Simulation summary

According to HSE06, monoclinic ordered BeGeAs₀.₅P₁.₅ in C2 has a theoretical bandgap of 1.48 eV.
According to r2SCAN, orthorhombic Ga3 Li1 Mg3 in Cmcm has a ΔEf of -0.17 eV/atom.
According to r2SCAN, rhombohedral K1 O3 Pd2 in R-3m has a lattice thermal conductivity along the most conductive direction at 300 K (BTE, r2SCAN) of 11.20 W m⁻¹ K⁻¹.
At the r2SCAN level, hexagonal Rh6 Si4 Sr1 in P-6m2 shows a hyperbolic bandwidth of 0.00 eV, a chroma in the L*a*b* color space of 6, a color coordinate L* of 79, an a* (+ red, − green) of -2, a b* (yellowness/blueness) of 5 and a lowest plasma energy ħω_p over all polarisations of 3.26 eV.
According to r2SCAN, trigonal YOF has a shear modulus G of 70 GPa and an elastic modulus (E) of 180 GPa.
At the r2SCAN level, tetragonal O4 Pt1 Sc2 in I4/mmm shows a ΔEf of -2.47 eV/atom.
According to isotropic Eliashberg theory in r2SCAN, monoclinic O1 Ti5 in C2/c has an isotropic Migdal–Eliashberg critical temperature of 1.0 K.
According to r2SCAN, trigonal Nb₂CH in P3m1 has a volume per atom of 11.1 Å³/atom.
At the PBEsol level, BaThN2 in P63/mmc shows a shear modulus G of 49 GPa and an elastic modulus (E) of 129 GPa.
According to r2SCAN, half-Heusler TaRhSn (temperature: 600, carriers: holes, doping: 19) has an AMSET p-type PF_best/PF_worst at 600 K and the optimal doping for the best axis of 1.0, a peak p-type ZT at 600 K with an assumed lattice thermal conductivity of 2.33, a deformation potential E_def of the valence band of 1.6 eV, an electronic relative permittivity εel provided to AMSET of 18.3, a static dielectric constant used in AMSET of 26.7 and an effective polar phonon energy of 31 meV.
In experiments on Hf3N4 (I-43d), the density is 13.06 g/cm³ (cubic (c-Hf3N4)). According to r2SCAN, cubic Hf₃N₄ has a volumetric mass density of 13.02 g cm⁻³, an E_compound − E_competing phases of 87 meV atom⁻¹ and a cohesive energy Ec of 7.25 eV/atom.
According to r2SCAN, hexagonal Au2 La1 Zn3 (11-21) in P6/mmm has a surface energy of 1.07 J/m².
At the Boltzmann equation in r2SCAN level, tetragonal Cu2 Mg1 Sn1 Te4 in I-42m shows a proportion of κL due to wave-like phonon tunnelling at 300 K (Boltzmann equation, r2SCAN) of 1.20 %, a ratio of maximum to minimum directional lattice thermal conductivity at 300 K from the Boltzmann transport equation with the r2SCAN functional of 1.20, a lowest directional κL at 300 K (r2SCAN, phonon BTE) of 5.34 W m⁻¹ K⁻¹, a ⟨Γ/ω⟩ (phonon BTE, r2SCAN, 300 K) of 1.56 %, a directionally averaged lattice thermal conductivity κL at 300 K from the r2SCAN phonon BTE of 6.04 W m⁻¹ K⁻¹ and an isotropically averaged lattice contribution to the thermal conductivity for a crystallite size of 20 nm at 300 K (DFT, r2SCAN) of 1.49 W m⁻¹ K⁻¹.
According to r2SCAN+rVV10, K2NiF4-type Ba₂ZrO₄ has a BTE-calculated LTC along the a axis at 300 K using r2SCAN of 4.39 W m⁻¹ K⁻¹, a lattice thermal conductivity along the b axis at 300 K (BTE, r2SCAN) of 4.39 W m⁻¹ K⁻¹, a κL along c at 300 K (r2SCAN-BTE) of 3.36 W m⁻¹ K⁻¹, a cutoff MFP giving half of the total lattice thermal conductivity at 300 K by the BTE with the r2SCAN meta-GGA of 14.8 nm, an isotropic average of the lattice thermal conductivity tensor at 300 K without isotopic disorder (phonon Boltzmann equation, r2SCAN meta-GGA) of 4.06 W m⁻¹ K⁻¹ and a 4-phonon to total scattering rate ratio for heat-carrying modes (phonon BTE, r2SCAN, 300 K) of 15.0 %.
At the r2SCAN level, tetragonal Al2 Mo1 O6 in P4₂/mnm shows a theoretical Kane parameter Ep for the transition across the lowest direct bandgap of 0.00 eV.
Experimentally, AlAsO4 (P3121) has a volume of 13.68 Å³/atom (diffraction). According to r2SCAN, AlAsO4 in P3121 has a volume per atom of 13.7 Å³/atom.
At the Meep, on r2SCAN level, YCu6O8I in Fm-3m (gap: HSE06, wavelength: 193, period: 100, width: 30, height: 100) shows a wire grid polarizer contrast ratio at 193 nm of 26.9 dB and a TM transmittance of the wire-grid polarizer at 193 nm of 42 %.
At the r2SCAN level, orthorhombic Cu1 Pr2 Rh2 in Cmce shows a volumetric mass density of 8.77 g cm⁻³, an E_compound − E_competing phases of -14 meV atom⁻¹ and a N(EF) of 0.60 per eV per atom.
According to r2SCAN, for the best-conducting or the mean polarisation, rhombohedral Cu5 Ge1 in R32 has an energy ħω_pl of the lowest plasma resonance (highest-conductivity or mean polarisation) of 14.46 eV.
At the Boltzmann equation in r2SCAN, with As's mass set to 31 level, wurtzite GaAs in P63mc (temperature: 300, mass of: As, mass: 31.0) shows a directionally averaged κL at 300 K from the r2SCAN phonon BTE with one element's mass altered of 80.74 W m⁻¹ K⁻¹, a lattice thermal conductivity along the most conductive direction at 300 K (BTE, r2SCAN, atomic mass of one element changed) of 82.80 W m⁻¹ K⁻¹, a lattice thermal conductivity along the least conductive direction at 300 K (BTE, r2SCAN, one element's atomic mass modified) of 76.64 W m⁻¹ K⁻¹, a lattice thermal conductivity anisotropy κ_max/κ_min at 300 K with one element's mass changed (BTE, r2SCAN) of 1.08, a mean phonon thermal conductivity of the isotopically pure crystal at 300 K from the Boltzmann transport equation in r2SCAN, with the mass of one element altered of 88.58 W m⁻¹ K⁻¹ and a mean relative phonon linewidth at 300 K (BTE, r2SCAN, one element's mass changed) of 0.40 %.
At the r2SCAN level, orthorhombic Ca1 Pb1 Sr1 in Pnma shows a bulk modulus of 30 GPa.
According to r2SCAN, Sn7SiO16 in Immm has a total magnetic moment per atom of 0.00 μB/atom.
At the an optimally tuned hybrid (PBE-based, with a spin-orbit correction) level, Ga8O5(BO4)(BO3)3 in Cm shows a theoretical band gap indirectness (E_dir − Eg) from the optimally tuned hybrid of 0.02 eV.
According to r2SCAN, Ti5Sn3 in P63/mcm has an RMS Fermi velocity vF,rms of 2.20 10⁵ m/s, a plasma energy along the a direction of 1.77 eV, a plasma frequency along the b axis of 1.77 eV and a c-axis plasma frequency of 2.58 eV.